Calculated properties

MgIn2O4 (Cmce); HSEsol; computed direct band gap 2.153 eV
Pb5CdSeTe5 (P3m1), -2.4% biaxial strain in the (0001) plane, other dimensions held; GLLB-SC; computed direct band gap 1.122 eV
NaScPb2O6 (R3); DD-r²SCANH; computed direct band gap 2.304 eV
corundum-type In2O3 (R-3c); PBEsol; computed direct band gap 1.141 eV; vs lab value: In2O3 (cubic, Ia-3): band gap 2.8 eV
Mg3SnSSe3 (Cm); PBEsol; computed direct band gap 1.839 eV
orthorhombic antiperovskite Sr3SiO, +4.5% shear deformation between [010] and [001]; PBEsol0; computed direct band gap 1.336 eV; vs lab value: unstrained Sr3SiO (Pnma): band gap 0.84 eV (powder, diffuse reflectance)
LuAgO2 (P6_3/mmc), +1.12% shear deformation between [0001] and [1-100]; HSE06; computed direct band gap 4.004 eV; strain energy 0.082 meV atom⁻¹; shear stress 0.126 GPa
SnZnSSe (P3m1), +3% biaxial strain in the (0001) plane, other dimensions held; evGW0@r²SCAN; computed direct band gap 1.600 eV
BaAg2SiS3Se (Cmm2); DD-RSH-CAM; computed direct band gap 2.385 eV
C26H18N4Ni (Cmc21), at 3 GPa; HSE06; computed direct band gap 1.968 eV; hole effective mass (harmonic mean over directions) 1.536 mₑ
Ag2P2O7 (C2/m); HSE06; computed direct band gap 0.670 eV
cubic ScF3; GW (G₀W₀@LDA); computed direct band gap 11.70 eV